Relaxed structures from a DFT study of Ba on Mo's site in MoS2 (R3m)

They can include metastable forms and reference structures, such as a clean host or a free molecule. Learned potentials proposed many of the starting structures, and made any amorphous part.

A periodic cell (BaMo15S32, charge -2), relaxed in HSE06:
48
Lattice="6.3508 -3.6667 -6.1949 0 7.3333 -6.1949 6.3508 3.6667 6.1949" pbc="T T T"
Ba 6.355 3.657 -12.352
S 6.354 -1.42 -7.793
S 4.75 1.017 -7.759
S 7.957 1.018 -7.759
S 3.248 3.61 -7.758
S 9.46 3.61 -7.759
S 6.354 3.666 -7.777
S 1.938 6.22 -7.806
S 10.773 6.221 -7.808
S 4.859 6.389 -7.759
S 7.849 6.39 -7.76
Mo 4.759 -0.737 -6.195
Mo 7.95 -0.737 -6.195
Mo 3.196 1.844 -6.201
Mo 9.514 1.844 -6.202
Mo 6.355 1.89 -6.203
Mo 1.723 4.487 -6.2
Mo 10.986 4.487 -6.202
Mo 4.817 4.56 -6.208
Mo 7.893 4.561 -6.209
Mo 3.336 7.251 -6.198
Mo 6.355 7.323 -6.205
Mo 9.374 7.251 -6.201
S 6.354 -1.388 -4.571
S 4.749 1.029 -4.637
S 7.96 1.029 -4.637
S 3.258 3.609 -4.644
S 9.451 3.61 -4.645
S 6.355 3.672 -4.643
S 1.972 6.204 -4.567
S 10.738 6.204 -4.569
S 4.87 6.383 -4.648
S 7.841 6.384 -4.648
S 3.149 1.819 -1.499
S 6.353 1.847 -1.534
S 9.557 1.82 -1.5
S 4.772 4.579 -1.531
S 7.935 4.58 -1.531
S 6.354 7.357 -1.506
Mo 4.759 2.744 0.001
Mo 7.948 2.744 0.001
Mo 6.354 5.507 0.001
S 3.145 1.812 1.492
S 6.354 1.84 1.534
S 9.562 1.812 1.49
S 4.77 4.581 1.534
S 7.938 4.581 1.533
S 6.354 7.366 1.49

A periodic cell (BaMo15S32, charge -1, net moment 3 μB), relaxed in HSE06 with forces of up to 0.11 eV/Å left:
48
Lattice="6.3508 -3.6667 -6.1949 0 7.3333 -6.1949 6.3508 3.6667 6.1949" pbc="T T T"
Ba 6.354 3.663 -11.392
S 6.355 3.665 -7.899
S 6.354 -1.779 -7.555
S 1.63 6.399 -7.55
S 11.078 6.399 -7.55
Mo 6.354 1.88 -6.322
Mo 4.812 4.564 -6.318
Mo 7.898 4.564 -6.317
Mo 4.756 -0.755 -6.173
Mo 7.953 -0.755 -6.174
Mo 1.732 4.497 -6.174
Mo 10.977 4.497 -6.175
Mo 3.329 7.262 -6.172
Mo 9.38 7.262 -6.172
S 6.355 3.666 -4.769
S 4.742 1.083 -4.73
S 7.967 1.083 -4.731
S 3.311 3.564 -4.726
S 9.398 3.564 -4.726
S 4.926 6.362 -4.722
S 7.782 6.362 -4.721
S 6.354 -1.083 -4.379
S 2.249 6.04 -4.376
S 10.461 6.041 -4.377
S 4.77 -0.908 -1.633
S 7.938 -0.909 -1.633
S 6.354 1.865 -1.616
S 1.596 4.584 -1.636
S 4.797 4.57 -1.616
S 7.912 4.571 -1.616
S 11.112 4.584 -1.635
S 3.177 7.334 -1.636
S 9.531 7.333 -1.635
S 3.122 1.802 -1.503
S 9.586 1.802 -1.503
S 6.354 7.408 -1.504
Mo 6.354 0.005 -0.116
Mo 4.767 2.752 -0.055
Mo 7.941 2.752 -0.054
Mo 3.18 5.501 -0.119
Mo 6.354 5.508 -0.056
Mo 9.528 5.501 -0.118
S 3.173 1.835 1.505
S 6.354 1.826 1.462
S 9.536 1.835 1.506
S 4.761 4.591 1.459
S 7.947 4.591 1.46
S 6.354 7.352 1.503

A periodic cell (BaMo15S32, charge +2), relaxed in DD-RSH-CAM:
48
Lattice="6.3508 -3.6667 -6.1949 0 7.3333 -6.1949 6.3508 3.6667 6.1949" pbc="T T T"
Ba 6.348 3.656 -11.086
S 6.352 3.669 -7.85
S 6.352 -1.802 -7.5
S 1.612 6.408 -7.494
S 11.092 6.409 -7.497
Mo 6.352 1.874 -6.299
Mo 4.808 4.571 -6.288
Mo 7.897 4.571 -6.289
Mo 4.759 -0.757 -6.172
Mo 7.945 -0.758 -6.172
Mo 1.726 4.503 -6.155
Mo 10.98 4.503 -6.158
Mo 3.333 7.245 -6.178
Mo 9.371 7.245 -6.18
S 4.725 1.079 -4.72
S 7.979 1.079 -4.721
S 3.302 3.549 -4.714
S 9.404 3.55 -4.716
S 6.353 3.664 -4.74
S 4.935 6.379 -4.694
S 7.771 6.38 -4.695
S 6.351 -1.034 -4.385
S 2.31 6.012 -4.369
S 10.397 6.014 -4.373
S 4.779 -0.911 -1.628
S 7.924 -0.912 -1.629
S 6.352 1.872 -1.629
S 1.598 4.592 -1.621
S 4.801 4.563 -1.619
S 7.903 4.564 -1.618
S 11.105 4.593 -1.621
S 3.175 7.336 -1.61
S 9.528 7.335 -1.609
S 3.107 1.79 -1.506
S 9.596 1.791 -1.506
S 6.352 7.416 -1.497
Mo 6.352 0.026 -0.113
Mo 4.763 2.746 -0.058
Mo 7.942 2.746 -0.057
Mo 3.198 5.491 -0.106
Mo 6.352 5.51 -0.056
Mo 9.506 5.491 -0.104
S 3.167 1.82 1.519
S 6.352 1.837 1.464
S 9.538 1.82 1.519
S 4.773 4.576 1.469
S 7.931 4.576 1.47
S 6.351 7.346 1.537

A periodic cell (BaMo15S32, charge +1, net moment 1 μB), relaxed in DD-RSH-CAM:
48
Lattice="6.3508 -3.6667 -6.1949 0 7.3333 -6.1949 6.3508 3.6667 6.1949" pbc="T T T"
Ba 6.356 3.612 -11.201
S 6.353 3.659 -7.884
S 6.352 -1.82 -7.494
S 1.643 6.386 -7.538
S 11.065 6.388 -7.535
Mo 6.352 1.868 -6.315
Mo 4.812 4.567 -6.318
Mo 7.895 4.568 -6.317
Mo 4.752 -0.772 -6.173
Mo 7.951 -0.773 -6.176
Mo 1.755 4.511 -6.198
Mo 10.952 4.513 -6.199
Mo 3.345 7.27 -6.173
Mo 9.361 7.273 -6.17
S 6.353 3.663 -4.765
S 4.732 1.072 -4.728
S 7.972 1.071 -4.729
S 3.311 3.555 -4.735
S 9.396 3.557 -4.735
S 4.947 6.372 -4.722
S 7.759 6.373 -4.721
S 6.351 -1.092 -4.407
S 2.32 6.023 -4.393
S 10.391 6.027 -4.395
S 4.772 -0.906 -1.643
S 7.936 -0.905 -1.642
S 6.351 1.879 -1.631
S 1.597 4.577 -1.632
S 4.799 4.58 -1.627
S 7.904 4.58 -1.627
S 11.106 4.576 -1.631
S 3.159 7.323 -1.642
S 9.546 7.322 -1.642
S 3.121 1.796 -1.516
S 9.581 1.797 -1.514
S 6.352 7.431 -1.52
Mo 6.353 0.012 -0.132
Mo 4.761 2.762 -0.066
Mo 7.942 2.763 -0.065
Mo 3.188 5.495 -0.118
Mo 6.351 5.526 -0.072
Mo 9.517 5.495 -0.118
S 6.351 1.835 1.442
S 3.192 1.831 1.515
S 9.509 1.834 1.517
S 4.773 4.598 1.455
S 7.931 4.599 1.455
S 6.353 7.397 1.495

A periodic cell (BaMo15S32, net moment 2 μB), relaxed in DD-RSH-CAM:
48
Lattice="6.3508 -3.6667 -6.1949 0 7.3333 -6.1949 6.3508 3.6667 6.1949" pbc="T T T"
Ba 6.353 3.654 -11.288
S 6.353 3.667 -7.89
S 6.352 -1.759 -7.518
S 1.628 6.395 -7.534
S 11.076 6.395 -7.534
Mo 6.353 1.881 -6.317
Mo 4.807 4.567 -6.317
Mo 7.899 4.568 -6.317
Mo 4.758 -0.748 -6.173
Mo 7.948 -0.749 -6.173
Mo 1.722 4.49 -6.173
Mo 10.983 4.49 -6.173
Mo 3.325 7.252 -6.182
Mo 9.38 7.251 -6.182
S 6.353 3.671 -4.768
S 4.729 1.092 -4.73
S 7.977 1.092 -4.731
S 3.308 3.558 -4.726
S 9.397 3.557 -4.726
S 4.933 6.369 -4.725
S 7.772 6.369 -4.724
S 6.352 -1.058 -4.391
S 2.271 6.031 -4.4
S 10.435 6.032 -4.401
S 4.769 -0.91 -1.638
S 7.935 -0.91 -1.638
S 6.352 1.867 -1.628
S 1.596 4.592 -1.636
S 4.796 4.565 -1.622
S 7.908 4.565 -1.621
S 11.108 4.592 -1.636
S 3.179 7.331 -1.636
S 9.525 7.33 -1.635
S 3.111 1.798 -1.51
S 9.593 1.798 -1.509
S 6.352 7.402 -1.51
Mo 6.353 0.009 -0.126
Mo 4.763 2.747 -0.062
Mo 7.942 2.747 -0.061
Mo 3.183 5.499 -0.121
Mo 6.353 5.503 -0.061
Mo 9.521 5.499 -0.12
S 3.176 1.827 1.507
S 6.352 1.826 1.45
S 9.53 1.826 1.506
S 4.762 4.583 1.454
S 7.942 4.583 1.455
S 6.352 7.337 1.511

A periodic cell (BaMo15S32, charge -1, net moment 1 μB), relaxed in DD-RSH-CAM with forces of up to 0.16 eV/Å left:
48
Lattice="6.3508 -3.6667 -6.1949 0 7.3333 -6.1949 6.3508 3.6667 6.1949" pbc="T T T"
Ba 6.347 3.61 -11.415
S 6.352 3.656 -7.896
S 1.65 6.381 -7.559
S 11.046 6.376 -7.565
S 6.35 -1.773 -7.534
Mo 6.355 1.874 -6.312
Mo 4.811 4.562 -6.319
Mo 7.893 4.561 -6.319
Mo 4.758 -0.764 -6.168
Mo 7.953 -0.771 -6.161
Mo 1.75 4.499 -6.185
Mo 10.954 4.498 -6.183
Mo 3.333 7.276 -6.166
Mo 9.362 7.268 -6.17
S 6.352 3.666 -4.767
S 4.743 1.077 -4.72
S 7.967 1.076 -4.72
S 3.317 3.568 -4.719
S 9.387 3.563 -4.721
S 4.936 6.364 -4.729
S 7.764 6.362 -4.725
S 6.353 -1.129 -4.398
S 2.271 6.056 -4.393
S 10.43 6.051 -4.398
S 4.764 -0.908 -1.631
S 7.935 -0.91 -1.637
S 6.353 1.872 -1.616
S 1.595 4.576 -1.623
S 4.796 4.582 -1.61
S 7.912 4.582 -1.608
S 11.111 4.582 -1.625
S 3.161 7.321 -1.638
S 9.543 7.321 -1.639
S 3.126 1.806 -1.503
S 9.582 1.803 -1.503
S 6.35 7.42 -1.503
Mo 6.353 0 -0.125
Mo 4.766 2.759 -0.053
Mo 7.943 2.758 -0.052
Mo 3.175 5.5 -0.11
Mo 6.355 5.521 -0.052
Mo 9.533 5.502 -0.108
S 3.198 1.838 1.515
S 6.354 1.824 1.452
S 9.518 1.834 1.509
S 4.764 4.6 1.462
S 7.945 4.599 1.463
S 6.35 7.384 1.497

A periodic cell (BaMo15S32, charge -2), relaxed in DD-RSH-CAM with forces of up to 0.13 eV/Å left:
48
Lattice="6.3508 -3.6667 -6.1949 0 7.3333 -6.1949 6.3508 3.6667 6.1949" pbc="T T T"
Ba 6.356 3.593 -11.561
S 6.355 3.653 -7.888
S 6.354 -1.755 -7.568
S 1.683 6.367 -7.6
S 11.026 6.368 -7.6
Mo 6.354 1.87 -6.304
Mo 4.817 4.559 -6.309
Mo 7.893 4.56 -6.308
Mo 4.748 -0.775 -6.168
Mo 7.96 -0.775 -6.168
Mo 1.764 4.505 -6.189
Mo 10.946 4.506 -6.189
Mo 3.344 7.287 -6.162
Mo 9.365 7.288 -6.162
S 6.355 3.661 -4.756
S 4.749 1.061 -4.712
S 7.96 1.062 -4.712
S 3.319 3.573 -4.713
S 9.392 3.573 -4.713
S 4.93 6.361 -4.718
S 7.779 6.362 -4.718
S 6.354 -1.178 -4.413
S 2.248 6.07 -4.386
S 10.465 6.073 -4.388
S 4.774 -0.911 -1.625
S 7.935 -0.911 -1.625
S 6.353 1.865 -1.598
S 1.596 4.58 -1.619
S 4.793 4.589 -1.598
S 7.914 4.589 -1.598
S 11.111 4.58 -1.619
S 3.151 7.319 -1.635
S 9.556 7.318 -1.634
S 3.137 1.812 -1.502
S 9.569 1.813 -1.502
S 6.354 7.426 -1.499
Mo 6.355 -0.013 -0.11
Mo 3.167 5.505 -0.099
Mo 9.541 5.504 -0.099
Mo 4.766 2.763 -0.044
Mo 7.941 2.764 -0.044
Mo 6.354 5.53 -0.046
S 3.192 1.846 1.511
S 6.354 1.823 1.461
S 9.514 1.847 1.511
S 4.763 4.608 1.468
S 7.944 4.608 1.469
S 6.354 7.403 1.487

A periodic cell (BaMo15S32, charge -3, net moment 1 μB), relaxed in DD-RSH-CAM with forces of up to 0.17 eV/Å left:
48
Lattice="6.3508 -3.6667 -6.1949 0 7.3333 -6.1949 6.3508 3.6667 6.1949" pbc="T T T"
Ba 6.346 3.65 -11.946
S 6.345 3.66 -7.845
S 6.344 -1.599 -7.715
S 1.776 6.303 -7.717
S 10.914 6.305 -7.717
Mo 6.345 1.88 -6.27
Mo 4.803 4.555 -6.27
Mo 7.888 4.556 -6.27
Mo 4.74 -0.755 -6.19
Mo 7.949 -0.756 -6.19
Mo 1.705 4.476 -6.193
Mo 10.985 4.476 -6.194
Mo 3.323 7.262 -6.189
Mo 9.367 7.262 -6.19
S 4.739 1.051 -4.69
S 7.951 1.051 -4.691
S 3.274 3.586 -4.69
S 9.417 3.586 -4.691
S 6.345 3.664 -4.714
S 4.885 6.363 -4.695
S 7.805 6.364 -4.695
S 6.345 -1.24 -4.459
S 2.096 6.122 -4.464
S 10.596 6.124 -4.466
S 4.799 -0.935 -1.602
S 7.891 -0.935 -1.602
S 6.344 1.843 -1.577
S 1.587 4.625 -1.608
S 4.77 4.572 -1.579
S 7.918 4.573 -1.579
S 11.101 4.625 -1.607
S 3.136 7.307 -1.608
S 9.553 7.306 -1.607
S 3.128 1.806 -1.505
S 9.56 1.806 -1.505
S 6.344 7.372 -1.512
Mo 6.345 -0.021 -0.069
Mo 3.152 5.507 -0.072
Mo 9.537 5.507 -0.071
Mo 4.753 2.742 -0.034
Mo 7.935 2.743 -0.034
Mo 6.344 5.5 -0.034
S 3.156 1.821 1.487
S 6.344 1.823 1.486
S 9.532 1.821 1.486
S 4.75 4.583 1.484
S 7.939 4.583 1.485
S 6.344 7.342 1.485

A periodic cell (BaMo15S32, charge -4), relaxed in DD-RSH-CAM with forces of up to 0.18 eV/Å left:
48
Lattice="6.3508 -3.6667 -6.1949 0 7.3333 -6.1949 6.3508 3.6667 6.1949" pbc="T T T"
Ba 6.346 3.666 -12.047
S 6.344 -1.592 -7.767
S 6.345 3.66 -7.832
S 1.794 6.297 -7.756
S 10.898 6.3 -7.756
Mo 6.345 1.876 -6.26
Mo 4.802 4.555 -6.257
Mo 7.889 4.556 -6.257
Mo 4.731 -0.767 -6.193
Mo 7.958 -0.767 -6.193
Mo 1.704 4.48 -6.197
Mo 10.986 4.481 -6.197
Mo 3.319 7.275 -6.188
Mo 9.371 7.275 -6.188
S 4.746 1.03 -4.685
S 7.944 1.031 -4.686
S 3.264 3.594 -4.685
S 9.426 3.594 -4.685
S 6.345 3.66 -4.702
S 4.869 6.366 -4.685
S 7.821 6.367 -4.685
S 2.059 6.14 -4.453
S 10.632 6.141 -4.454
S 6.345 -1.281 -4.445
S 4.799 -0.937 -1.592
S 7.891 -0.938 -1.592
S 6.344 1.835 -1.569
S 1.583 4.621 -1.601
S 4.766 4.575 -1.574
S 7.922 4.575 -1.574
S 11.106 4.62 -1.6
S 3.129 7.308 -1.601
S 9.559 7.306 -1.6
S 3.134 1.808 -1.505
S 9.553 1.809 -1.505
S 6.344 7.374 -1.511
Mo 6.345 -0.028 -0.056
Mo 3.148 5.508 -0.064
Mo 9.542 5.507 -0.063
Mo 4.755 2.744 -0.03
Mo 7.933 2.744 -0.03
Mo 6.345 5.503 -0.032
S 3.155 1.823 1.483
S 6.344 1.823 1.496
S 9.533 1.824 1.482
S 4.75 4.585 1.488
S 7.939 4.585 1.489
S 6.344 7.351 1.477

A periodic cell (BaMo15S32, charge -2), relaxed in DD-RSH-CAM:
48
Lattice="6.3508 -3.6667 -6.1949 0 7.3333 -6.1949 6.3508 3.6667 6.1949" pbc="T T T"
Ba 6.355 3.656 -12.354
S 6.354 -1.418 -7.796
S 4.75 1.017 -7.758
S 7.958 1.017 -7.758
S 3.248 3.61 -7.758
S 9.459 3.61 -7.759
S 6.354 3.665 -7.776
S 1.941 6.218 -7.81
S 10.77 6.22 -7.812
S 4.859 6.39 -7.759
S 7.849 6.39 -7.76
Mo 4.758 -0.738 -6.195
Mo 7.95 -0.738 -6.194
Mo 3.195 1.844 -6.201
Mo 9.514 1.844 -6.202
Mo 6.355 1.89 -6.203
Mo 1.724 4.487 -6.201
Mo 10.985 4.488 -6.203
Mo 4.817 4.56 -6.208
Mo 7.893 4.561 -6.209
Mo 3.337 7.251 -6.198
Mo 6.355 7.322 -6.205
Mo 9.373 7.252 -6.201
S 6.354 -1.387 -4.567
S 4.749 1.028 -4.637
S 7.96 1.029 -4.638
S 3.258 3.61 -4.644
S 9.451 3.61 -4.646
S 6.355 3.672 -4.644
S 1.974 6.204 -4.565
S 10.736 6.204 -4.567
S 4.87 6.383 -4.648
S 7.841 6.384 -4.649
S 3.149 1.819 -1.498
S 6.353 1.846 -1.534
S 9.557 1.82 -1.5
S 4.773 4.579 -1.531
S 7.934 4.58 -1.531
S 6.354 7.359 -1.506
Mo 4.759 2.744 0.002
Mo 7.948 2.744 0.001
Mo 6.354 5.508 0.001
S 3.145 1.812 1.491
S 6.354 1.84 1.533
S 9.561 1.812 1.49
S 4.771 4.581 1.534
S 7.937 4.581 1.534
S 6.354 7.367 1.489

A periodic cell (BaMo15S32, charge -2), relaxed in DD-RSH-CAM:
48
Lattice="6.3508 -3.6667 -6.1949 0 7.3333 -6.1949 6.3508 3.6667 6.1949" pbc="T T T"
Ba 6.358 3.609 -12.317
S 6.354 -1.471 -7.801
S 4.754 0.997 -7.758
S 7.953 0.999 -7.758
S 3.261 3.612 -7.76
S 9.448 3.614 -7.76
S 6.354 3.66 -7.778
S 1.944 6.224 -7.832
S 10.769 6.228 -7.831
S 4.855 6.387 -7.76
S 7.856 6.389 -7.76
Mo 4.752 -0.761 -6.198
Mo 7.952 -0.758 -6.198
Mo 3.193 1.842 -6.204
Mo 9.517 1.843 -6.205
Mo 6.354 1.881 -6.206
Mo 1.762 4.504 -6.198
Mo 10.948 4.507 -6.199
Mo 4.822 4.557 -6.207
Mo 7.888 4.559 -6.208
Mo 3.344 7.271 -6.198
Mo 6.355 7.319 -6.208
Mo 9.368 7.276 -6.199
S 6.354 -1.415 -4.561
S 4.752 1.01 -4.644
S 7.956 1.012 -4.645
S 3.273 3.604 -4.642
S 9.437 3.605 -4.643
S 6.356 3.663 -4.643
S 4.871 6.383 -4.647
S 7.842 6.385 -4.648
S 2.002 6.196 -4.525
S 10.712 6.199 -4.529
S 3.155 1.825 -1.506
S 6.352 1.845 -1.537
S 9.548 1.828 -1.508
S 4.778 4.592 -1.536
S 7.929 4.593 -1.536
S 6.354 7.402 -1.497
Mo 4.763 2.756 -0.004
Mo 7.943 2.757 -0.004
Mo 6.354 5.526 -0.003
S 3.151 1.821 1.491
S 6.353 1.841 1.526
S 9.552 1.824 1.491
S 4.776 4.593 1.53
S 7.932 4.593 1.53
S 6.354 7.407 1.485

A periodic cell (BaMo15S32, charge -1, net moment 3 μB), relaxed in DD-RSH-CAM with forces of up to 0.12 eV/Å left:
48
Lattice="6.3508 -3.6667 -6.1949 0 7.3333 -6.1949 6.3508 3.6667 6.1949" pbc="T T T"
Ba 6.354 3.661 -11.385
S 6.355 3.665 -7.898
S 6.354 -1.779 -7.556
S 1.63 6.399 -7.551
S 11.078 6.4 -7.551
Mo 6.354 1.879 -6.323
Mo 4.812 4.564 -6.318
Mo 7.898 4.565 -6.318
Mo 4.756 -0.756 -6.173
Mo 7.953 -0.757 -6.173
Mo 1.731 4.499 -6.174
Mo 10.978 4.498 -6.175
Mo 3.328 7.261 -6.172
Mo 9.38 7.261 -6.172
S 6.355 3.666 -4.77
S 4.742 1.083 -4.731
S 7.967 1.083 -4.732
S 3.312 3.564 -4.727
S 9.398 3.564 -4.727
S 4.927 6.362 -4.722
S 7.782 6.362 -4.721
S 6.354 -1.078 -4.377
S 2.254 6.038 -4.373
S 10.457 6.039 -4.374
S 4.77 -0.908 -1.633
S 7.939 -0.908 -1.633
S 6.354 1.865 -1.616
S 1.596 4.583 -1.636
S 4.798 4.57 -1.617
S 7.911 4.57 -1.616
S 11.111 4.583 -1.635
S 3.177 7.334 -1.636
S 9.53 7.333 -1.635
S 3.122 1.802 -1.504
S 9.586 1.802 -1.503
S 6.354 7.408 -1.505
Mo 6.355 0.005 -0.117
Mo 4.767 2.752 -0.055
Mo 7.942 2.752 -0.055
Mo 3.181 5.501 -0.12
Mo 6.354 5.509 -0.057
Mo 9.528 5.501 -0.118
S 3.173 1.835 1.505
S 6.354 1.826 1.46
S 9.536 1.835 1.505
S 4.761 4.591 1.458
S 7.947 4.591 1.459
S 6.354 7.353 1.503
